Experimentally, W6Fe7 (R-3m) has a = 4.755, c = 25.83 Å (μ). Calculations on μ-W6Fe7 with DFT (PBEsol) (remark: doubtful) yield a cell length a of 4.693 Å, a unit-cell edge length c of 25.63 Å, a ρ of 15.22 g/cm3, a mean nearest-neighbour (NN) spacing of 2.462 Å and a shortest interatomic distance d_min of 2.329 Å.

With r2SCAN meta-GGA, we obtain for the point defect Tl_In in tetragonal TaRu2In in P4/mmm (1 out of 8) a cell length a of 3.186 Å, a unit-cell edge length c of 6.362 Å, an average nearest-neighbor distance at the 14-coordinate dopant site of 2.991 Å and a per-atom volume change ΔV/V_0 of 0.380 %.

Calculations on Ru7Co5 in P3m1 with r2SCAN meta-GGA (remark: not the ground state) yield a cell length a of 2.652 Å and a unit-cell edge length c of 24.73 Å.

Calculations on Mg4CuGa in C2/c with r2SCAN meta-GGA yield a cell length a of 7.957 Å, a lattice constant b of 12.24 Å and a unit-cell edge length c of 5.094 Å.

Calculations on the point defect Mo_Al in 3R-AgAlO2 (1 out of 7) with HSE06 hybrid DFT yield a cell length a of 2.938 Å, a unit-cell edge length c of 18.36 Å, an average nearest-neighbor distance at the 6-coordinate dopant site of 2.090 Å and a per-atom volume change ΔV/V_0 of 3.615 %.

With r2SCAN meta-GGA, we obtain for In substituting for Sn in YRh2Sn in I4/mmm (1 in 8) a cell length a of 4.510 Å, a unit-cell edge length c of 7.077 Å, an average nearest-neighbor distance at the 14-coordinate dopant site of 3.062 Å and a per-atom volume change ΔV/V_0 of -0.011 %.

Calculations on Ge substituting for Al (4-fold site) in La2Ag4ZnAl3 in C222 (1 in 9) with r2SCAN meta-GGA yield a cell length a of 6.351 Å, a lattice constant b of 6.400 Å, a unit-cell edge length c of 10.47 Å, an average nearest-neighbor distance at the 4-coordinate dopant site of 2.635 Å and a per-atom volume change ΔV/V_0 of -0.203 %.

With r2SCAN meta-GGA, we obtain for the point defect Hf_Sb in orthorhombic Ag3SbTe4 in Pmn21 (1 out of 4) a cell length a of 8.972 Å, a lattice constant b of 7.826 Å, a unit-cell edge length c of 7.521 Å, an average nearest-neighbor distance at the 4-coordinate dopant site of 2.738 Å and a per-atom volume change ΔV/V_0 of -0.519 %.

With DFT (PBEsol), we obtain for the point defect Re_Y in 2H-YCuO2 in P63/mmc (1 out of 8) a cell length a of 3.489 Å, a unit-cell edge length c of 11.14 Å, an average nearest-neighbor distance at the 6-coordinate dopant site of 2.105 Å and a per-atom volume change ΔV/V_0 of -2.445 %.

Calculations on the point defect Ta_V in rhombohedral Y2VIr3 in R-3m (1 out of 4) with r2SCAN meta-GGA yield a cell length a of 5.583 Å, a unit-cell edge length c of 11.99 Å, an average nearest-neighbor distance at the 6-coordinate dopant site of 2.614 Å and a per-atom volume change ΔV/V_0 of 1.483 %.

With r2SCAN meta-GGA, we obtain for the point defect Zr_Ti (site 6 of 6) in Magnéli phase Ti5O9 (1 out of 10) a cell length a of 5.636 Å, a lattice constant b of 7.199 Å, a unit-cell edge length c of 8.533 Å, an average nearest-neighbor distance at the 6-coordinate dopant site of 2.079 Å and a per-atom volume change ΔV/V_0 of 2.617 %.

With r2SCAN meta-GGA, we obtain for S substituting for N (next to 2 Hf, 2 Ti and 2 Zr) in HfZr2TiN2 in Amm2 (1 in 8) a cell length a of 3.270 Å, a lattice constant b of 7.774 Å, a unit-cell edge length c of 7.327 Å, an average nearest-neighbor distance at the 6-coordinate dopant site of 2.403 Å and a per-atom volume change ΔV/V_0 of 3.636 %.

Calculations on N substituting for O in Rb3WO3F3 in R3 (1 in 9) with HSE06 hybrid DFT yield a cell length a of 6.540 Å, a unit-cell edge length c of 15.98 Å, a mean separation between the doped site and its nearest neighbour (NN) of 1.847 Å and a per-atom volume change ΔV/V_0 of 0.899 %.

Calculations on the point defect Li_Bi in rhombohedral BiAlO3 (1 out of 8) with r2SCAN meta-GGA yield a cell length a of 5.333 Å, a unit-cell edge length c of 13.18 Å, an average nearest-neighbor distance at the 6-coordinate dopant site of 2.321 Å and a per-atom volume change ΔV/V_0 of -2.402 %.

With r2SCAN meta-GGA, we obtain for the point defect Cd_Al in hexagonal YRu3AlSn in P-6m2 (1 out of 6) a cell length a of 5.581 Å, a unit-cell edge length c of 4.072 Å, an average nearest-neighbor distance at the 6-coordinate dopant site of 2.655 Å and a per-atom volume change ΔV/V_0 of 0.884 %.

Experiment gives Sn (I4/mmm) a = 3.182, c = 5.831 Å (diffraction). Experiment gives Sn (I41/amd) a density of 7.2984 g/cm³ (293 K). With DFT (PBEsol), we obtain for bct Sn in I4/mmm a cell length a of 3.947 Å, a unit-cell edge length c of 3.373 Å, a ρ of 7.500 g/cm3, a mean nearest-neighbour (NN) spacing of 3.261 Å and a shortest interatomic distance d_min of 3.261 Å.

With r2SCAN meta-GGA, we obtain for Ge substituting for In (site 1 of 5) in In5AlP4Sb2 in P1 (1 in 20) a cell length a of 4.290 Å, a lattice constant b of 7.401 Å, a unit-cell edge length c of 11.28 Å, an average nearest-neighbor distance at the 4-coordinate dopant site of 2.498 Å and a per-atom volume change ΔV/V_0 of -0.260 %.

In the lab, KVF3 (Pm-3m) shows a = 4.1 Å. Calculations on perovskite KVF3 in Pm-3m with r2SCAN meta-GGA (remark: not the ground state) yield a cell length a of 4.127 Å.

With r2SCAN meta-GGA, we obtain for Si substituting for Ga (site 1 of 2) in GaAlN2 in Cm (12.5% Si) a cell length a of 11.53 Å, a lattice constant b of 3.152 Å, a unit-cell edge length c of 5.427 Å, an average nearest-neighbor distance at the 4-coordinate dopant site of 1.783 Å and a per-atom volume change ΔV/V_0 of -0.164 %.

Calculations on hexagonal Hf3ZrIn3 in P63/m with r2SCAN meta-GGA yield a cell length a of 8.405 Å, a unit-cell edge length c of 5.030 Å, a ρ of 10.48 g/cm3, a mean nearest-neighbour (NN) spacing of 2.948 Å and a shortest interatomic distance d_min of 2.923 Å.

With r2SCAN meta-GGA, we obtain for MoRu5 in P-6m2 (remark: doubtful: differences from other cells or methods may come from unequal k-meshes, smearings or other settings) a cell length a of 2.719 Å and a unit-cell edge length c of 25.95 Å.

Calculations on monoclinic Cd2ZnTe3 in Pm with r2SCAN meta-GGA yield a cell length a of 7.860 Å, a lattice constant b of 4.524 Å and a unit-cell edge length c of 11.10 Å.

With r2SCAN meta-GGA, we obtain for tetragonal TaSn2 in I4/mcm a cell length a of 6.944 Å, a unit-cell edge length c of 5.546 Å, a ρ of 10.39 g/cm3, a mean nearest-neighbour (NN) spacing of 2.896 Å and a shortest interatomic distance d_min of 2.773 Å.

With r2SCAN+D3(BJ), we obtain for MgCdI4 in R-3m a cell length a of 4.206 Å and a unit-cell edge length c of 41.52 Å.